First-principles data

[r²SCAN] pyrite-type PtSb2 (Pa-3): shear modulus = 71 GPa, Young's modulus = 177 GPa
[r2SCAN, of the electrons alone, at long wavelengths] NaBiSn₂Te₄ (C2/m, monoclinic): refractive index = 4.921, birefringence = 0.830
[optB86b-vdW] LaPd₂SiP (I4mm, tetragonal): magnetic moment = 0.00 μB/atom
[PBEsol] TiMoB4 (P6/mmm): phonon-limited resistivity at 300 K along the best direction = 13.46 μΩ cm, ratio of the highest to the lowest resistivity by direction = 1.43, phonon-limited resistivity at 77 K by Ziman's formula = 1.46 μΩ cm, rise of the phonon-limited resistivity with temperature at 300 K = 0.44 % per K, Drude lifetime of the electrons at 300 K = 8.1 fs, plasma energy in PBEsol = 6.37 eV
[r²SCAN] Co₃Cu₂Be₂Ga₂ (I4/mmm, tetragonal): density = 8.08 g/cm³, cohesive energy = 4.03 eV/atom, states at Fermi level = 0.414 per eV per atom
[r2SCAN+rVV10] CsGaTe₂ (I-4m2, tetragonal): theoretical band gap = 0.79 eV
[DD-r2SCANH with spin-orbit coupling] RbAu₃Se₂ (P-3m1, trigonal): excess of the least direct gap over the band gap by DD-r2SCANH = 0.52 eV
[r2SCAN+rVV10, averaged at 300 K] Zn₃TeO₆ (R3, rhombohedral): mean hole mass = 3.41 mₑ
[r²SCAN] anatase HfO₂: volume = 14.0 Å³/atom [experiment: HfO2 (P21/c): volume 11.53 Å³/atom (diffraction)]
[r²SCAN] CdIn₂S₄ (P-3m1, trigonal): theoretical Kane energy of the transition across the least direct gap = 0.00 eV, theoretical height of the onset of absorption above the band gap = 0.58 eV
[DD-RSH-CAM with spin-orbit coupling] BaSrTi₂O₆ (R3m, rhombohedral): theoretical excess of the least direct gap over the band gap by DD-RSH-CAM = 0.00 eV
[PBEsol with the coupling to phonons] SrZn2 (Imma): Sommerfeld coefficient γ = 5.69 mJ/(mol K²)
[r²SCAN] Ir2ZnGa (Fm-3m): formation energy = -0.41 eV/atom
[Boltzmann equation in r2SCAN+D4] BiAl2Te2 (P-3m1), temperature: 300: mean lattice thermal conductivity at 300 K by the Boltzmann equation in r2SCAN = 4.23 W/(m K)
[r²SCAN] Ba₂Zr₂O₅ (P4/mmm, tetragonal): magnetic moment = 0.00 μB/atom
[derived from G₀W₀@r2SCAN] GaSb: theoretical band gap by G0W0 = 0.92 eV [experiment: band gap 0.75 eV (zincblende, 300 K, direct)]